Computed values

## Cu<sub>2</sub>GeS<sub>2</sub>Se in Imm2, +0.5% biaxial strain in the (001) plane
HSE06 results
remark: doubtful
computed band gap: 0.72 eV

## Sc3GaO in P63/mmc
PBEsol results
transverse speed of sound in a polycrystal: 3.793 km/s
elastic Debye temperature: 494.6 K

## Y<sub>2</sub>O<sub>2</sub>Te in I4/mmm
HSE06 results
volume: 19.0 Å³/atom

## Ir-Cd-Al compound Ir<sub>2</sub>CdAl in P4/mmm
PBEsol results
remark: without LO-TO splitting
top optical phonon: 348 cm-1

## Ta-Nb-Ru-Pt compound TaNb<sub>2</sub>Ru<sub>6</sub>Pt<sub>3</sub> in C2/m
vdW-DF3-opt1 results
energy of formation: -0.43 eV/atom

## Sn<sub>4</sub>GeSi<sub>3</sub> in Cm
PET-OMat-S (machine-learned potential) results
shear modulus (Hill average): 33.56 GPa
Young's modulus (Hill average): 81.95 GPa
highest zone-centre vibration of the computed cell: 331.5 cm⁻¹
energy of mixing from Ge5Si3 and Sn5Si3 in the Cm structure: 7.721 meV/atom
Poisson's ratio (Hill average): 0.221
Vickers hardness (empirical estimate): 5.068 GPa

## aluminum vanadium oxide (AlVO<sub>4</sub>) in Cmcm
GAM results
mean electronic relative permittivity: 4.041
long-wavelength refractive index (mean over directions): 2.010

## SrMg2TeO6 in R-3
PBEsol results
lowest optical phonon at the zone centre (negative if imaginary): 104.5 cm⁻¹
mean electronic relative permittivity: 3.484
long-wavelength refractive index (mean over directions): 1.867

## Al<sub>2</sub>CO in R-3m, +3% biaxial strain in the (11-20) plane
LMBJ results
computed smallest direct gap: 1.474 eV

## K<sub>4</sub>IClBr<sub>2</sub> in I-4, +2.25% biaxial strain in the (001) plane
PBEsol results
lowest optical phonon at the zone centre (negative if imaginary): 34.84 cm⁻¹
mean electronic relative permittivity: 2.139
long-wavelength refractive index (mean over directions): 1.462
birefringence (extraordinary less ordinary index): -0.008

## GaAl<sub>2</sub>InAs<sub>2</sub>Sb<sub>2</sub> in Pm
PBEsol results
remark: without LO-TO splitting
top optical phonon: 350 cm-1

## Ba<sub>2</sub>GeTe<sub>5</sub> in Cm
PBEsol results
lattice constant a: 8.763 Å
lattice constant b: 11.21 Å
lattice constant c: 7.284 Å
density: 5.717 g/cm³
mean distance to the nearest neighbour: 2.901 Å
β of the conventional cell: 126.9 °
observed: Ba2GeTe5 (orthorhombic): density 5.863 g/cm³ (single crystal, X-ray density)

## Cu7Al in Fm-3m
vdW-DF3-opt1 results
energy of formation: -0.09 eV/atom

## Cu<sub>2</sub>BeSiTe<sub>4</sub> in I-42m
PBEsol results
elastic constant C44: 39.81 GPa
Poisson's ratio (Hill average): 0.292
longitudinal speed of sound in a polycrystal: 4.210 km/s
transverse speed of sound in a polycrystal: 2.283 km/s
elastic Debye temperature: 261.1 K

## Pt-Ag-Ti-Cu compound Pt<sub>4</sub>AgTiCu<sub>4</sub> in Pmmm, at 10 GPa
PBEsol results
lowest optical phonon at the zone centre (negative if imaginary): 48.34 cm⁻¹

## HgCdSTe in R3m, -2.4% biaxial strain in the (10-10) plane
rev-vdW-DF2 results
energy relative to the unstrained cell: 6.002 meV/atom
mean in-plane stress, positive in tension: -1.345 GPa

## hcp Ni in P63/mmc, +3% shear strain between [1-100] and [11-20]
LDA (VWN) results
net moment: 0.61 μB/atom
observed: unstrained Ni (Fm-3m): saturation moment per atom 0.606 μB (at absolute zero)

## Ti-Rh-Ga compound TiRh<sub>2</sub>Ga in I4/mmm
r2SCAN results
remark: doubtful
Drude plasma energy (mean over directions): 4.515 eV
Drude plasma energy (in the basal plane): 1.405 eV
resistivity times mean free path, ρλ (in the basal plane): 144.8 10⁻¹⁶ Ω m²

## InBiO4 in Cmmm, +0.75% biaxial strain in the (001) plane
r²SCAN+D3(BJ) results
volume: 13.4 Å³/atom

## Zr-Ni-Sn compound ZrNiSn in P6<sub>3</sub>mc
PBEsol results
remark: doubtful
Drude plasma energy (mean over directions): 1.656 eV
Drude plasma energy (along c): 1.291 eV
resistivity times mean free path, ρλ (along c): 70.28 10⁻¹⁶ Ω m²

## W-Ru-In compound WRu<sub>2</sub>In in P4/mmm
r2SCAN results
volume: 15.7 Å³/atom

## Na2TiTeO6 in R3
PBEsol results
computed smallest direct gap: 2.710 eV

## Ir-Pd-In compound IrPd<sub>3</sub>In<sub>4</sub> in P4/mmm
MACE-MPA-0 (machine-learned potential) results
remark: doubtful: it relaxed to a cell whose proportions differ from the given one's by over 8%
bulk modulus: 121 GPa

## strontium calcium oxide (SrCa<sub>2</sub>O<sub>3</sub>) in P-3m1
PBEsol results
bulk modulus: 107 GPa

## hafnium ruthenium iron germanide (HfRuFeGe) in F-43m
r2SCAN results
volume: 14.1 Å³/atom

## Mn-Fe-Ni compound Mn<sub>2</sub>FeNi in Pmm2, at 2 GPa
r2SCAN results
remark: without LO-TO splitting
top optical phonon: 337 cm-1

## CdHg4Te5 in R3m
LDA results
computed band gap: 0.00 eV
observed: CdHg4Te5 (alloy, F-43m): band gap 0.15 eV (295 K, standard empirical value)

## strontium palladium hydride (SrPdH<sub>6</sub>) in R-3m, -1.5% uniaxial strain along [0001]
revPBE0 results
computed smallest direct gap: 4.212 eV

## ZnIn<sub>2</sub>SiN<sub>4</sub> in Pm
PBEsol results
lowest optical phonon at the zone centre (negative if imaginary): 82.28 cm⁻¹

## Mg6Bi2N in Fm-3m
WC results
energy of formation: -0.42 eV/atom

## Mo<sub>2</sub>Ti<sub>2</sub>Se<sub>5</sub>Te<sub>3</sub> in P3m1, on the lattice of W2Mo2Se5Te3
HSE06 results
density of states within about 0.4 eV of the Fermi level: 0.199 states/eV per atom

## gold aluminum sulfide (AuAlS<sub>2</sub>) in P6<sub>3</sub>/mmc
GW (G0W0@LDA) results
computed smallest direct gap: 2.720 eV